CaIn4SnS8 (space group R3m, rhombohedral) by r2SCAN+rVV10 => volume per atom 24.7 Å³ per atom
Sc2ZrSnC (space group P4/mmm, tetragonal) by DFT (r2SCAN) => K_0 119 GPa
Sr2BiNiO6 (space group I4/m, tetragonal) by r2SCAN+U => first-neighbor distance r(Ni–O) 1.90 Å, first-neighbor distance r(Bi–O) 2.07 Å, first-neighbor distance r(Sr–O) 2.59 Å
YTi2Co9 (space group R-3m, rhombohedral) by DFT (r2SCAN) => mean atoms-in-molecules (AIM) charge on Y 1.62 e, mean atoms-in-molecules (AIM) charge on Ti 1.35 e, mean atoms-in-molecules (AIM) charge on Co -0.48 e
HgSO4 (space group Pmn21) by DFT (r2SCAN) => second-order elastic constant C44 23.1 GPa, second-order elastic constant C55 15.2 GPa, second-order elastic constant C66 15.3 GPa
LaMoO4F (space group C2/m, monoclinic) by DFT (r2SCAN) => K_0 63 GPa
Nb4SiBi2 (space group I4/mcm, tetragonal) by DFT (r2SCAN) => second-order elastic constant C11 184 GPa, second-order elastic constant C12 65.0 GPa, second-order elastic constant C13 81.3 GPa, second-order elastic constant C33 277 GPa, second-order elastic constant C44 77.2 GPa, second-order elastic constant C66 71.8 GPa
SiAs2 (space group C2/m, monoclinic) by r2SCAN+rVV10 => effective mass of electrons 0.33 m0
AuIn2 (space group Fm-3m) by DFT (r2SCAN) => density of states at the Fermi energy 0.33 per eV per atom
Sr5In2P6 (space group Pbam, orthorhombic) by r2SCAN+rVV10 => NN P–P separation 2.27 Å, first-neighbor distance r(In–P) 2.55 Å, first-neighbor distance r(Sr–P) 3.08 Å
ZrNiCuZn (space group F-43m, cubic) by DFT (r2SCAN) => volume per atom 14.3 Å³ per atom
AuZn2Ga8 (space group C2/m, monoclinic) by DFT (r2SCAN) => free-carrier plasma frequency 5.57 eV, v_F,rms 8.87 ×10⁵ m/s, product of electrical resistivity ρ and carrier mean free path λ 15.2 ×10⁻¹⁶ Ω m², lowest Drude plasma frequency 4.69 eV, maximum plasma energy ħω_p 6.54 eV, figure of merit ρλ along the optimal transport axis 11.4 ×10⁻¹⁶ Ω m²
TlH2F3 (space group C2/c, monoclinic) by DFT (r2SCAN) => first-neighbor distance r(H–F) 1.01 Å, first-neighbor distance r(Tl–F) 2.73 Å
Sc3Cu3Sb4 (space group I-43d, cubic) by hybrid DFT (HSE06) => calculated E_g^dir 0.64 eV, calculated SOC-corrected band gap 0.45 eV, calculated minimum direct band gap with spin-orbit coupling 0.55 eV
Rb2PtC2 (space group P-3m1, trigonal) by DFT (r2SCAN) => effective mass of electrons 0.33 m0
Hf8Pd3Cu (space group P4/mmm, tetragonal) by DFT (r2SCAN) (remark: metallic, and in good metals electrons carry most of the heat) => K/μ 2.53, speed of longitudinal sound waves 4.02 km/s, v_t 2.04 km/s, v_m 2.29 km/s, Debye characteristic temperature 255 K, minimum lattice thermal conductivity 0.63 W/(m K)
La2PtAg (space group P21/m, monoclinic) by DFT (r2SCAN) => volume-normalized absorption cross section of a small nanosphere in water (400–700 nm) 24 μm²/μm³, volume-normalized absorption cross section of a small nanosphere in water (700–1350 nm) 6.9 μm²/μm³
A15 Cr3Ir by DFT (r2SCAN) => NN Cr–Cr separation 2.36 Å, first-neighbor distance r(Cr–Ir) 2.64 Å
Ca3Mg2Pd4 (space group C2/m) by DFT (r2SCAN) => width of the energy range where the principal components of Re ε differ in sign 0.00 eV, average interband contribution to Im(ε) in the 800–2500 nm range 25
MgCrN2 (space group P63/mmc, hexagonal) by hybrid DFT (HSE06) => calculated band gap 1.40 eV
RbNpSnTe3 (space group P21/m, monoclinic) by r2SCAN+rVV10 shifted to the HSE06 gap => n (λ = 589 nm, E at 18° to c) 2.87, real part of the refractive index at 589 nm with the electric field 37° off the a axis 3.31, RI at 589 nm (along b) 4.30
NbNi4Pd (space group F-43m) by DFT (r2SCAN) => volume per atom 12.1 Å³ per atom
NbMoFe4 (space group F-43m) by DFT (r2SCAN) => free-carrier plasma frequency 3.24 eV, v_F,rms 2.78 ×10⁵ m/s, product of electrical resistivity ρ and carrier mean free path λ 14.0 ×10⁻¹⁶ Ω m², transport spin polarization -34 %
RbNa2UBr6 (space group R3, rhombohedral) by r2SCAN+U => electron effective mass m_n* (density of states) 6.7 m0, CB effective density of states at 300 K 4.4e+20 per cm³, gap to the next-higher conduction band in the same spin channel 0.00 eV, spin splitting between the conduction band edges 0.20 eV, valence-band density-of-states effective mass 30 m0, effective density of states in the valence band at 300 K 4.1e+21 per cm³
La4Pd12In (space group Im-3m, cubic) by DFT (r2SCAN) => enthalpy of formation -0.83 eV atom⁻¹
NaMn(SCN)3·3H2O (space group P-3, trigonal) by r2SCAN+rVV10 => volume per atom 13.2 Å³ per atom [experiment: volume = 14.11 Å³/atom (diffraction)]
MnScInTe3 (space group P21/m, monoclinic) by r2SCAN + SOC => magnetocrystalline anisotropy constant 0.16 MJ/m³, MCA energy 0.18 meV per magnetic atom
WNi8 (space group I4/mmm, tetragonal) by DFT (r2SCAN) => volume per atom 10.9 Å³ per atom
Ca2Pt4GeAs3 (space group P-4m2, tetragonal) by DFT (r2SCAN) => ε′(633 nm) -5.8, imaginary part of the dielectric function at 633 nm 12
Co2(SeO3)Cl2 (space group P21/m, monoclinic) by r2SCAN+U+rVV10 => Se-site V_zz -35.1 ×10²¹ V/m², quadrupole asymmetry parameter for selenium 0.06
Ba3PaO6 (space group R-3, rhombohedral) by DFT (r2SCAN) => volume per atom 20.6 Å³ per atom
Y6CN2S2 (space group C2/m, monoclinic) by DFT (r2SCAN) => C-site V_zz -1.33 ×10²¹ V/m², quadrupole asymmetry parameter for carbon 0.33, N-site V_zz -1.28 ×10²¹ V/m², quadrupole asymmetry parameter for nitrogen 0.17, magnitude of the N quadrupole coupling constant 0.631 MHz, highest zero-field quadrupole resonance frequency of the N nuclei 0.499 MHz